DFT results

Tl_{In} in tetragonal Mg4Pd3In (P4/mmm) (12.5% Tl) was studied in HSE, where its density of states within about 0.4 eV of the Fermi level equals 0.290 states/eV per atom.
A (010) slab of BeZnSe2 (about 8 Å thick ({110} on the underlying cubic axes), with Te for the outermost Se) was studied in HSE, where its ionization energy equals 5.09 eV.
Within HISS, a (100) slab of Ta3Mo (about 9 Å thick ({110} on the underlying cubic axes)) is found to have a work function of 4.97 eV.
Ni3Sb (Pm-3m) was studied in TM, where its density of states within about 0.2 eV of the Fermi level equals 0.894 states/eV per atom and its mean Fermi velocity equals 2.700 10⁵ m/s.
Within r2SCAN+D3(BJ), an orthorhombic Mg5Rh6Sn(010) slab (Cmmm) (19.7 Å film) is found to have a surface energy of 2.16 J/m².
a tetragonal FeCu8(100) slab (I4/mmm) (7.6 Å film) was studied in optB88-vdW (remark: not the ground state), where its magnetic moment equals 0.31 μB per atom.
Within r2SCAN+SOC, neutral Pt_{V} (site 2 of 5) in orthorhombic V12Pt3As (Pmmm) (32-atom cell, from the pure elements) is found to have a formation energy of -0.04 eV.
monoclinic Eu2Ca4Sn5Pb3 (C2) was studied in HSE (remark: doubtful: it includes the strain energy of another functional's geometry), where its formation energy equals -0.51 eV per atom.
Within N12-SX, MgAg2SiSSe3 (Cm) is found to have a calculated smallest direct gap of 2.064 eV and a hole mass (harmonic mean over directions) of 0.822 m_e.
Within HSE, a tetragonal Ti3Ir2Pt(110) slab (P4/mmm) (8.1 Å film) is found to have a work function of 4.27 eV.
Within PET-OMAD-S (machine-learned potential), monoclinic CaTi2WO8 (C2/m) (remark: doubtful: it relaxed to a cell whose proportions differ from the given one's by over 8%) is found to have a lowest optical phonon at the zone centre (negative if imaginary) of -50.68 cm⁻¹.
Within GGA-PBEsol, monoclinic Sr4SSe3 (P2/c) is found to have a transverse speed of sound in a polycrystal of 2.618 km/s and an elastic Debye temperature of 281.3 K.
Within HSE, monoclinic Pd3Rh4PtAg4 (Cm) is found to have a formation energy of 0.12 eV per atom.
Within BEEF-vdW, Rb substituting for K in KHClI (Pm) (1 in 8) is found to have a calculated widest gap near the Fermi level of 3.635 eV and a calculated gap between filled and empty levels of 3.635 eV.
rhombohedral SrNiO3 (R-3m) was studied in HSE, where its density of states within about 0.4 eV of the Fermi level equals 0.282 states/eV per atom and its largest spin moment on one atom equals 1.025 μB.
enargite-type Cu3PSe4 was studied in HSEsol, where its calculated widest gap near the Fermi level equals 1.013 eV and its calculated gap between filled and empty levels equals 1.013 eV. Experiment gives Cu3PSe4 (Pmn21) a band gap of 1.35 eV (optical band gap).
The (0001) surface of CuSe2 (P63/mmc) (9.7 Å film) was studied in r2SCAN+rVV10, where its density of states within about 0.2 eV of the Fermi level equals 0.889 states/eV per atom.
Within GGA-PBEsol, a rhombohedral SrAu6Ge(11-20) slab (R-3m) (13.7 Å film) is found to have a density of states within about 0.2 eV of the Fermi level of 0.291 states/eV per atom.
Within GGA-PBEsol, W substituting for Mo in MoCuAl4 (P4/mmm) (1 in 4) is found to have a density of states within about 0.4 eV of the Fermi level of 0.489 states/eV per atom.
Within GGA-PBEsol, tetragonal LiSrBi (P4/nmm) (remark: without LO-TO splitting) is found to have a highest zone-center phonon of 342 cm⁻¹.
In_{Sb} in tetragonal Sn4SbAs2 (I-42m) (1 in 5) was studied in DFT-LDA, where its substitution energy equals -0.18 eV.
Within SOGGA, neutral W_{Ta} (site 1 of 2) in rhombohedral V2WTa2C5 (R3m) (40-atom cell) (remark: doubtful: the cells may differ in a second way, such as a distortion that only some of them made, so their differences needn't come from the stated change) is found to have a density of states within about 0.4 eV of the Fermi level of 0.454 states/eV per atom.
orthorhombic NbWB (Cmcm) was studied in HSE, where its calculated band gap equals 0.00 eV.
Within MACE-MPA-0 (machine-learned potential), tetragonal Y2IrAuC (P4/mmm) is found to have an elastic constant C44 of 28.60 GPa and a Poisson's ratio (Hill average) of 0.315.
a tetragonal HfNi2Cu(100) slab (I4/mmm) (3.8 Å film) was studied in HSE (remark: doubtful), where its density of states within about 0.2 eV of the Fermi level equals 0.606 states/eV per atom.
Within r²SCAN, neutral Nb_{Al} (site 2 of 2) in orthorhombic Nb12Al3Sn (Pmmm) (32-atom cell) is found to have a density of states within about 0.4 eV of the Fermi level of 0.994 states/eV per atom.
Within r²SCAN, neutral Pd_{Cu} in orthorhombic Pd5Au2Cu (Pbam) (32-atom cell, from the pure elements) is found to have a formation energy of 0.23 eV.
Mn_{V} (site 6 of 6) in trigonal MgV2O4 (P3m1) (1 in 12) was studied in DFT-LDA, where its density of states within about 0.4 eV of the Fermi level equals 0.698 states/eV per atom, its spin polarisation near the Fermi level equals 65.82 %, its net spin moment of the cell equals 24.01 μB and its largest spin moment on one atom equals 3.735 μB.
Within MS0, a neutral Al-on-Pt antisite (site 2 of 3) in Sr2Pt4CuAl3 (P-4m2) (30-atom cell, from the pure elements) (remark: doubtful: it includes the strain energy of another functional's geometry) is found to have a formation energy of 1.67 eV.
Within HSE, neutral Cu_{i} in monoclinic K2YSbS4 (P2/m) (32-atom cell) (remark: doubtful) is found to have a calculated widest gap near the Fermi level of 0.937 eV.
Within r2SCAN+D3(BJ)-ATM, a tetragonal SrRuZnP(101) slab (P4/nmm) (11.1 Å film) is found to have a surface energy of 0.90 J/m².
monoclinic InAl2P3 (Cc) was studied in r²SCAN, where its transverse speed of sound in a polycrystal equals 3.732 km/s and its elastic Debye temperature equals 440.9 K.